Simulation summary

We ran DFT (PBEsol) on TiGe3O8 [C2/m] and found that its average electron effective mass is 1.21 m_0. When Al3Ni3Zr2Y [#44] (+1.2% biaxial strain in the (001) plane) is calculated with DFT (PBE), the electronic DOS in a window of about ±0.4 eV centered on the Fermi energy is 0.615 states/eV per atom and the half-trace of the in-plane stress tensor (compression negative) is 2.289 GPa. We ran DFT (PBE) on TiRuSr2O6 [#123] (-0.8% biaxial strain in the (001) plane) and found that its cell length a is 3.900 angstrom, its unit cell dimension c is 7.988 angstrom, its mass density is 5.742 g/cm³, its average nearest-neighbor distance is 2.115 angstrom, its minimum distance from Sr to its nearest neighbors is 2.758 angstrom and its longest Sr bond length in the first coordination shell is 2.818 angstrom. When hexagonal LiIO3 (-1% biaxial strain in the (0001) plane) is calculated with DFT (PBE), the ΔE vs. the undeformed cell is 1.114 meV per atom and the half-trace of the in-plane stress tensor (compression negative) is -1.049 GPa. We ran SevenNet-0 (machine-learned potential) on Si3CO8 [#5] and found that its frequency of the lowest Γ-point optical mode (negative values denote imaginary frequencies) is 49.92 cm⁻¹. We ran HSE06@PBE on W3MoO12 [P4] and found that its calculated electronic band gap is 2.3 eV. We ran PBE+D3 on BiLiF6 [#148] and found that its average electron effective mass is 1.28 m_0. When AlIn2Cu3O6 [#12] (+4.5% uniaxial strain along [001]) is calculated with PBEsol0, the calculated electronic band gap is 2.6 eV. When Al2BN3 [#186] is calculated with PET-OMat-S (machine-learned potential), the formation enthalpy is -1.1 eV per atom. We ran DFT-LDA on B2 AlRu [#221] and found that its single-crystal elastic constant C44 is 139.2 GPa, its ν_VRH is 0.284, its aggregate compressional wave velocity VP is 6.886 km s⁻¹, its isotropic aggregate VS is 3.783 km s⁻¹ and its elastic Debye temperature θD is 534.8 K. Experimentally, it has a Poisson's ratio of 0.28 (polycrystal, experimental column of Table 8). We ran DFT-LDA on Ga2S2Te [#109] (+1.6% biaxial strain in the (001) plane) and found that its average electron effective mass is 0.39 m_0. When wurtzite AlN (+3.38% shear strain between [1-100] and [0001]) is calculated with DFT (PBEsol), the average nearest-neighbor distance is 1.886 angstrom, the minimum distance from N to its nearest neighbors is 1.885 angstrom and the longest N bond length in the first coordination shell is 1.904 angstrom. When Si5Ge3 [P-43m] (at 2 GPa) is calculated with GFN1-xTB (tight binding), the volume is 22 Å3/atom. When BaFeF4 [Cmc21] is calculated with PET-OMat-S (machine-learned potential), the volume is 16 Å3/atom. Experimentally, it has a volume of 15.33 Å³/atom (diffraction). When MgNaAs [#129] (-0.75% uniaxial strain along [001]) is calculated with PET-MAD-S 1.6 (machine-learned potential), the volume is 23 Å3/atom. Experimentally, unstrained MgNaAs (P4/nmm) has a volume of 23.26 Å³/atom (diffraction). When MnHfSr2O6 [#87] is calculated with PET-OMat-S (machine-learned potential), the frequency of the lowest Γ-point optical mode (negative values denote imaginary frequencies) is 28.90 cm⁻¹.